{"compound": "Mo3Te", "space_group": "Fm-3m", "method": "DFT-LDA", "density [g/cm³]": 10.82, "mean distance to the nearest neighbour [Å]": 2.746, "lattice constant a [Å]": 6.341, "mean distance from the Mo site to its 8 nearest neighbours [Å]": 2.746}
{"compound": "PbSrZr2O6", "space_group": "Cm", "method": "DFT (PBE)", "density [g/cm³]": 6.408, "mean distance to the nearest neighbour [Å]": 2.136, "lattice constant a [Å]": 5.960, "lattice constant b [Å]": 5.906, "lattice constant c [Å]": 8.441, "β of the conventional cell [°]": 91.02}
{"compound": "NiCuSn3", "space_group": "P3m1", "method": "DFT (PBE)", "density [g/cm³]": 7.648, "mean distance to the nearest neighbour [Å]": 2.694, "lattice constant a [Å]": 4.343, "lattice constant c [Å]": 6.358, "mean distance from the Sn site to its first shell of neighbours [Å]": 3.082}
{"compound": "Cu2O", "space_group": "Pn-3m", "system": "+0.75% uniaxial strain along [001]", "method": "DFT (PBE)", "density [g/cm³]": 5.885, "mean distance to the nearest neighbour [Å]": 1.872, "shortest distance from O to its first shell of neighbours [Å]": 1.872, "longest distance from O to its first shell of neighbours [Å]": 1.872, "mean transverse strain [%]": -0.347, "experimental value": "unstrained Cu2O (cubic, Pn-3m): density 6 g/cm³ (298 K)"}
{"compound": "Hf3Se2S4", "space_group": "P-1", "method": "r²SCAN+D3(BJ)", "density [g/cm³]": 6.509, "mean distance to the nearest neighbour [Å]": 2.559, "lattice constant a [Å]": 6.338, "lattice constant b [Å]": 6.339, "lattice constant c [Å]": 7.012, "mean distance from the Hf site to its 6 nearest neighbours [Å]": 2.577}
{"compound": "HfZrC2", "space_group": "R-3m", "method": "DFT (PBEsol)", "remark": "doubtful", "density [g/cm³]": 9.762}
{"compound": "Cs5RbBr6", "space_group": "P-3m1", "method": "DFT (PBEsol)", "density [g/cm³]": 3.746, "mean distance to the nearest neighbour [Å]": 3.558, "lattice constant a [Å]": 5.042, "lattice constant c [Å]": 24.75, "mean distance from the Br site to its 6 nearest neighbours [Å]": 3.568}
{"compound": "Ba2ZrSnO6", "space_group": "Fm-3m", "method": "DFT (PBEsol)", "density [g/cm³]": 6.753, "mean distance to the nearest neighbour [Å]": 2.243, "lattice constant a [Å]": 8.297, "mean distance from the Ba site to its 8 nearest neighbours [Å]": 2.933}
{"compound": "MnCoAlSn", "space_group": "F-43m", "method": "DFT (PBE)", "density [g/cm³]": 7.089, "mean distance to the nearest neighbour [Å]": 2.703, "lattice constant a [Å]": 6.242, "mean distance from the Co site to its 8 nearest neighbours [Å]": 2.703}
{"compound": "SiSbBr", "space_group": "P3m1", "method": "rev-vdW-DF2", "density [g/cm³]": 4.766, "mean distance to the nearest neighbour [Å]": 2.753, "lattice constant a [Å]": 3.989, "lattice constant c [Å]": 5.807, "mean distance from the Br site to its 3 nearest neighbours [Å]": 3.037}
{"compound": "Ni2AuSn", "space_group": "P4/mmm", "method": "DFT (PBE)", "density [g/cm³]": 12.02, "mean distance to the nearest neighbour [Å]": 2.707}
{"compound": "As3Fe2AlO9", "space_group": "Cmmm", "method": "DFT (PBEsol)", "density [g/cm³]": 5.514, "mean distance to the nearest neighbour [Å]": 1.908, "lattice constant a [Å]": 5.358, "lattice constant b [Å]": 15.82, "lattice constant c [Å]": 3.607, "mean distance from the As site to its 12 nearest neighbours [Å]": 2.602}
{"compound": "AlInGa2O6", "space_group": "P-3m1", "method": "DFT (PBEsol)", "density [g/cm³]": 5.857, "mean distance to the nearest neighbour [Å]": 1.961, "lattice constant a [Å]": 3.211, "lattice constant c [Å]": 11.97, "mean distance from the Al site to its 6 nearest neighbours [Å]": 2.052}
{"compound": "spinel cadmium indium oxide", "space_group": "Fd-3m", "system": "-0.75% biaxial strain in the (001) plane", "method": "DFT (PBEsol)", "density [g/cm³]": 7.008, "mean distance to the nearest neighbour [Å]": 2.177, "shortest distance from Cd to its first shell of neighbours [Å]": 2.191, "longest distance from Cd to its first shell of neighbours [Å]": 2.191, "strain normal to the (001) plane [%]": 1.034, "experimental value": "unstrained CdIn2O4 (spinel, Fd-3m): density 6.92 g/cm³ (powder)"}
{"compound": "cubic perovskite neodymium aluminum oxide", "method": "DFT (PBEsol)", "remark": "not the ground state", "density [g/cm³]": 7.073, "mean distance to the nearest neighbour [Å]": 2.014, "lattice constant a [Å]": 3.720, "mean distance from the Al site to its 6 nearest neighbours [Å]": 1.860, "experimental value": "NdAlO3 (perovskite, R-3c): density 6.89 g/cm³ (from unit-cell volume)"}
{"compound": "Ta2CoCuSn2", "space_group": "P3m1", "method": "DFT (PBEsol)", "density [g/cm³]": 12.24, "mean distance to the nearest neighbour [Å]": 2.615, "lattice constant a [Å]": 4.365, "lattice constant c [Å]": 5.934, "mean distance from the Ta site to its first shell of neighbours [Å]": 2.910}
{"compound": "Nb2TiRe", "space_group": "P2/m", "method": "DFT (PBEsol)", "density [g/cm³]": 10.77, "mean distance to the nearest neighbour [Å]": 2.699, "lattice constant a [Å]": 2.802, "lattice constant b [Å]": 4.518, "lattice constant c [Å]": 5.220, "β of the conventional cell [°]": 101.6}
{"compound": "LuIn2AlO6", "space_group": "R3", "method": "DFT (PBEsol)", "density [g/cm³]": 7.507, "mean distance to the nearest neighbour [Å]": 2.002, "lattice constant a [Å]": 5.373, "lattice constant c [Å]": 14.00}
{"compound": "ZrNb", "space_group": "Cmmm", "method": "DFT (PBEsol)", "density [g/cm³]": 7.881, "mean distance to the nearest neighbour [Å]": 2.921, "lattice constant a [Å]": 3.363, "lattice constant b [Å]": 4.777, "lattice constant c [Å]": 4.830, "mean distance from the Nb site to its 14 nearest neighbours [Å]": 3.126}
{"compound": "CdHg2Se2Te", "space_group": "Imm2", "method": "DFT (PBEsol)", "density [g/cm³]": 9.100, "mean distance to the nearest neighbour [Å]": 2.814, "lattice constant a [Å]": 4.078, "lattice constant b [Å]": 5.774, "lattice constant c [Å]": 12.39, "mean distance from the Hg site to its 6 nearest neighbours [Å]": 2.906}
{"compound": "SnO2", "space_group": "Fd-3m", "method": "DFT (PBE)", "density [g/cm³]": 2.811, "mean distance to the nearest neighbour [Å]": 1.933, "lattice constant a [Å]": 8.930, "mean distance from the Sn site to its 4 nearest neighbours [Å]": 1.933, "experimental value": "SnO2 (cassiterite, P42/mnm): density 6.99 g/cm³ (pure material)"}
{"compound": "PdIn", "space_group": "P3m1", "method": "DFT (PBE)", "density [g/cm³]": 9.191, "mean distance to the nearest neighbour [Å]": 2.718, "lattice constant a [Å]": 3.267, "lattice constant c [Å]": 8.651, "mean distance from the Pd site to its 12 nearest neighbours [Å]": 3.017}
{"compound": "Sn3SiO8", "space_group": "Cmmm", "method": "DFT (PBE)", "density [g/cm³]": 6.242, "mean distance to the nearest neighbour [Å]": 1.928, "lattice constant a [Å]": 6.607, "lattice constant b [Å]": 6.622, "lattice constant c [Å]": 6.229}
{"compound": "ZnSiP2 (zinc silicon diphosphide)", "space_group": "P3m1", "method": "DFT (PBE)", "density [g/cm³]": 3.298, "mean distance to the nearest neighbour [Å]": 2.267, "lattice constant a [Å]": 3.791, "lattice constant c [Å]": 6.288, "mean distance from the P site to its 4 nearest neighbours [Å]": 2.336, "experimental value": "ZnSiP2 (I-42d): density 3.39 g/cm³ (X-ray)"}
{"compound": "In3SbAs2", "space_group": "P3m1", "method": "DFT (PBE)", "remark": "doubtful", "density [g/cm³]": 5.397}
{"compound": "SnCSi14", "space_group": "P-42m", "method": "DFT-LDA", "density [g/cm³]": 2.878, "mean distance to the nearest neighbour [Å]": 2.221, "lattice constant a [Å]": 5.340, "lattice constant c [Å]": 10.60, "mean distance from the C site to its 4 nearest neighbours [Å]": 1.972}
{"compound": "SrCaGe", "space_group": "Pnma", "method": "DFT (PBEsol)", "density [g/cm³]": 3.737, "mean distance to the nearest neighbour [Å]": 3.095, "lattice constant a [Å]": 8.015, "lattice constant b [Å]": 4.913, "lattice constant c [Å]": 9.042, "mean distance from the Ge site to its 9 nearest neighbours [Å]": 3.268, "experimental value": "a = 8.124, b = 4.949, c = 9.184 Å (single crystal, single-crystal X-ray diffraction, on the paper's own axes)"}
{"compound": "HfSi2O6", "space_group": "C222", "method": "DFT (PBEsol)", "density [g/cm³]": 3.547, "mean distance to the nearest neighbour [Å]": 1.665, "lattice constant a [Å]": 5.214, "lattice constant b [Å]": 9.878, "lattice constant c [Å]": 6.012, "mean distance from the Hf site to its 4 nearest neighbours [Å]": 1.940}
{"compound": "Sr2HfZrO6", "space_group": "I4/m", "method": "DFT (PBEsol)", "density [g/cm³]": 6.609, "mean distance to the nearest neighbour [Å]": 2.173, "lattice constant a [Å]": 5.726, "lattice constant c [Å]": 8.291, "mean distance from the Zr site to its 6 nearest neighbours [Å]": 2.086}
{"compound": "Ta3Nb3C2B4", "space_group": "P-3m1", "method": "r2SCAN meta-GGA", "density [g/cm³]": 10.41, "mean distance to the nearest neighbour [Å]": 2.273, "lattice constant a [Å]": 3.219, "lattice constant c [Å]": 15.80, "mean distance from the B site to its 6 nearest neighbours [Å]": 2.287}
{"compound": "Nb3WCo12", "space_group": "P4/mmm", "method": "DFT (PBE)", "density [g/cm³]": 10.24, "mean distance to the nearest neighbour [Å]": 2.537, "lattice constant a [Å]": 7.242, "lattice constant c [Å]": 3.618, "mean distance from the W site to its 12 nearest neighbours [Å]": 2.533}
{"compound": "AgCaLaTeO6", "space_group": "F-43m", "method": "r2SCAN meta-GGA", "density [g/cm³]": 6.052, "mean distance to the nearest neighbour [Å]": 2.139, "lattice constant a [Å]": 8.244, "mean distance from the Ca site to its 12 nearest neighbours [Å]": 2.919}